DFT results

r2SCAN meta-GGA predicts that KO2Cl (Cmcm) has a G_H of 9.92 GPa, an E_VRH of 26.17 GPa, a Hill-averaged Poisson ratio of 0.320, an aggregate compressional wave velocity V_P of 3.874 km s⁻¹ and a S-wave velocity of the polycrystalline material of 1.994 km s⁻¹.
PET-MAD-S 1.6 (machine-learned potential) predicts that ordered Zr0.5Ti1.5BiP (P3m1) has a G_H of 64.65 GPa, an E_VRH of 161.0 GPa, a C11 of 172.3 GPa, a C12 of 62.91 GPa, a C13 of 76.40 GPa and a C33 of 172.1 GPa.
PET-OMAD-S (machine-learned potential) gives ordered Zn0.375Hg0.625S (Pm) a G_H of 20.84 GPa, an E_VRH of 56.42 GPa, a Hill-averaged Poisson ratio of 0.353, an aggregate compressional wave velocity V_P of 3.724 km s⁻¹, a S-wave velocity of the polycrystalline material of 1.774 km s⁻¹ and a Debye temperature from elastic wave velocities of 209.5 K.
SevenNet-0 (machine-learned potential) predicts that CaLaSeS (P4mm) has a G_H of 25.64 GPa, an E_VRH of 67.01 GPa, a C11 of 91.20 GPa, a C12 of 57.89 GPa, a C13 of 25.51 GPa and a C33 of 120.3 GPa.
PET-MAD-S 1.6+D3(BJ) (machine-learned potential) gives Ba3As2S8 (P-3m1) a G_H of 16.85 GPa, an E_VRH of 43.70 GPa, a C11 of 54.26 GPa, a C12 of 29.90 GPa, a C13 of 15.03 GPa and a C33 of 98.08 GPa.
SevenNet-0 (machine-learned potential) predicts that Fe6Cu3PdNi2 (P4/mmm) has a G_H of 56.59 GPa, an E_VRH of 153.9 GPa, a C11 of 344.3 GPa, a C12 of 76.15 GPa, a C13 of 134.8 GPa and a C33 of 266.1 GPa.
rev-vdW-DF2 gives SrMnCl4 (P2/m) a G_H of 9.39 GPa, an E_VRH of 24.14 GPa, a largest local spin magnetic moment μ_spin of 4.444 Bohr magnetons and a Hill-averaged Poisson ratio of 0.285.
DFT (PBEsol) gives Nb2MnFeIr2Al2 (P-4m2) a G_H of 98.50 GPa, an E_VRH of 259.4 GPa, a C11 of 376.2 GPa, a C12 of 148.7 GPa, a C13 of 182.9 GPa and a C33 of 341.2 GPa.
PET-OMat-S (machine-learned potential) gives In2B2PSb3 (P-4m2) a G_H of 29.42 GPa, an E_VRH of 76.48 GPa, a C11 of 98.09 GPa, a C12 of 35.99 GPa, a C13 of 51.19 GPa and a C33 of 102.7 GPa.
PET-OMat-S (machine-learned potential) gives Fe7Ga (I4/mmm) a G_H of 64.18 GPa, an E_VRH of 165.4 GPa, a C11 of 246.3 GPa, a C12 of 33.41 GPa, a C13 of 112.8 GPa and a C33 of 161.3 GPa.
MACE-MPA-0 (machine-learned potential) gives Ba4Al6O12Te (I-43m) a G_H of 39.54 GPa, an E_VRH of 102.2 GPa, a C11 of 121.7 GPa, a C12 of 62.23 GPa, a C44 of 47.86 GPa and a Hill-averaged Poisson ratio of 0.292.
DFT (PBEsol) predicts that CaTiF5 (C2/c) has a G_H of 30.17 GPa, an E_VRH of 79.99 GPa, a largest local spin magnetic moment μ_spin of 0.730 Bohr magnetons, a Hill-averaged Poisson ratio of 0.326, an aggregate compressional wave velocity V_P of 6.301 km s⁻¹ and a S-wave velocity of the polycrystalline material of 3.204 km s⁻¹.
DFT (PBEsol) gives Ag3AsSe4 (P-43m) a G_H of 10.49 GPa, an E_VRH of 29.68 GPa, a C11 of 65.38 GPa, a C12 of 54.32 GPa, a C44 of 16.08 GPa and a Hill-averaged Poisson ratio of 0.415.
DFT-LDA gives PbTe (Fm-3m) (in the InTe lattice) a G_H of 38.94 GPa, an E_VRH of 101.8 GPa, a C11 of 245.1 GPa, a C12 of 9.03 GPa, a C44 of 14.32 GPa and a Hill-averaged Poisson ratio of 0.307. In experiments on unstrained PbTe (Fm-3m), the shear modulus is 23.1 GPa, the Young's modulus is 54.1 GPa (300 K, ultrasonic pulse-echo), the C11 is 107.2 GPa (single crystal, 298 K, adiabatic) and the Poisson's ratio is 0.26. In experiments on unstrained PbTe (Fm-3m), the C12 is 7 GPa (single crystal, 300 K) and the C44 is 13.22 GPa (single crystal, 300 K).
DFT (PBEsol) predicts that CaH2 (P4/nmm) has a G_H of 33.75 GPa, an E_VRH of 81.44 GPa, a Hill-averaged Poisson ratio of 0.207, an aggregate compressional wave velocity V_P of 6.767 km s⁻¹, a S-wave velocity of the polycrystalline material of 4.115 km s⁻¹ and a Debye temperature from elastic wave velocities of 596.4 K.
r2SCAN+D3(BJ) gives Te2SbAsCl2 (Cm) (on the lattice of Te2BiAsCl2) a G_H of 12.52 GPa, an E_VRH of 30.26 GPa and a Hill-averaged Poisson ratio of 0.209.
SevenNet-0 (machine-learned potential) predicts that CoBiO (R-3m) has a G_H of 5.35 GPa, an E_VRH of 15.20 GPa, a C11 of 77.89 GPa, a C12 of 70.86 GPa, a C13 of 9.48 GPa and a C33 of 27.76 GPa.
MACE-MPA-0 (machine-learned potential) predicts that ZrNbSiGe (Pmmm) has a G_H of 55.67 GPa, an E_VRH of 147.3 GPa, a Hill-averaged Poisson ratio of 0.323, an aggregate compressional wave velocity V_P of 5.611 km s⁻¹, a S-wave velocity of the polycrystalline material of 2.866 km s⁻¹ and a Debye temperature from elastic wave velocities of 368.6 K.
MACE-MPA-0 (machine-learned potential) gives Mg2ScIn3 (Cmmm) a G_H of 25.22 GPa, an E_VRH of 65.14 GPa, a Hill-averaged Poisson ratio of 0.291, an aggregate compressional wave velocity V_P of 3.998 km s⁻¹, a S-wave velocity of the polycrystalline material of 2.169 km s⁻¹ and a Debye temperature from elastic wave velocities of 254.8 K.
PET-OMat-S (machine-learned potential) predicts that BaNiSi (P213) has a G_H of 22.27 GPa, an E_VRH of 59.35 GPa, a C11 of 88.03 GPa, a C12 of 44.75 GPa, a C44 of 22.69 GPa and a Hill-averaged Poisson ratio of 0.333.
SevenNet-l3i5 (machine-learned potential) gives InAl3As3Bi (Amm2) a G_H of 20.61 GPa, an E_VRH of 54.33 GPa, a Hill-averaged Poisson ratio of 0.318, an aggregate compressional wave velocity V_P of 4.050 km s⁻¹, a S-wave velocity of the polycrystalline material of 2.092 km s⁻¹ and a Debye temperature from elastic wave velocities of 230.3 K.
MACE-MPA-0 (machine-learned potential) gives HfMnIr2Co2Al2 (P-4m2) a G_H of 77.37 GPa, an E_VRH of 205.2 GPa, a C11 of 325.5 GPa, a C12 of 87.63 GPa, a C13 of 177.3 GPa and a C33 of 232.1 GPa.
PET-MAD-S 1.6 (machine-learned potential) predicts that Hg3Cu7 (C2/m) has a G_H of 29.74 GPa, an E_VRH of 82.04 GPa, a Hill-averaged Poisson ratio of 0.379, an aggregate compressional wave velocity V_P of 3.545 km s⁻¹, a S-wave velocity of the polycrystalline material of 1.564 km s⁻¹ and a Debye temperature from elastic wave velocities of 216.6 K.
PET-OMat-S (machine-learned potential) gives Ta7Fe (Im-3m) a G_H of 38.00 GPa, an E_VRH of 106.7 GPa, a C11 of 251.6 GPa, a C12 of 152.9 GPa, a C44 of 31.89 GPa and a Hill-averaged Poisson ratio of 0.404.